Calculated properties

Cs2HgSn3Se8 (P212121) by MS2 -> computed electronic band gap 1.4 eV; vs lab value: band gap 1.96 eV (orthorhombic)
delta-TiN by DFT-PBEsol -> lattice parameter a 4.203 angstrom; vs lab value: a = 4.23 Å
ZrCl₃ (P6₃/mcm, no. 193) by DFT-PBEsol -> total magnetic moment per atom 0.0 μB/atom
VInO₄ (Cmcm, no. 63) by RPBE -> E_f -1.9 eV/atom
SnNiZr half-Heusler by RPBE -> E_f -0.7 eV/atom
BaMn2Sb2 (I4/mmm) by AM05 -> spin moment of manganese 3.48 μB; vs lab value: ordered moment 3.83 μB (tetragonal ThCr2Si2-type, single crystal, for Mn, 6 K, single-crystal neutron diffraction)
IrO₂ (P4₂/mnm, no. 136) by RPBE -> volume per atom 11 Å³ per atom; vs lab value: volume 10.68 Å³/atom (diffraction)
Sn₂Mn (I4/mcm, no. 140) by MS2 -> spin moment of manganese 2.84 μB; vs lab value: ordered moment 2.33 μB (tetragonal, for Mn, 4.2 K)
NaCaB₅O₆(OH)₆·5H₂O (P-1, no. 2) by B3LYP -> computed Eg^dir 7.07 eV
chalcopyrite ZnGeAs₂ by DFT-PBE -> lattice parameter a 5.750 angstrom, unit-cell edge length c 11.358 angstrom; vs lab value: a = 5.672, c = 11.153 Å (chalcopyrite, 298 K)
In₄Te₃ (Pnnm, no. 58), after r2SCAN+rVV10 structural relaxation by LC-ωPBE -> computed electronic band gap 4.1 eV; vs lab value: band gap 0.48 eV (In4Se3 type, orthorhombic, direct)
CrB-type ScSi by HSE06+D3 -> lattice parameter a 3.917 angstrom, unit-cell edge length b 9.730 angstrom, unit-cell edge length c 3.596 angstrom; vs lab value: a = 3.988, b = 9.882, c = 3.659 Å (powder, experimental cell quoted from ICSD 42946, on the paper's own axes)